Benchmark for kotoite-type Cd3(BO3)2

Volume: calculated: DFT (r2SCAN) 11.79 Å³/atom; hybrid DFT (HSE06) 11.83 Å³/atom | experiment: 11.70 Å³/atom (290 K, diffraction)